DFT results

| crystal | symmetry | functional | volume per atom [Å3/atom] | experiment |
|---|---|---|---|---|
| ZnB2ZrO6 | R-3 | MACE-MPA-0 (machine-learned potential) | 10.3 | - |
| Cu | Fm-3m | DFT-PBEsol | 11.4 | volume 11.60 Å³/atom (diffraction) |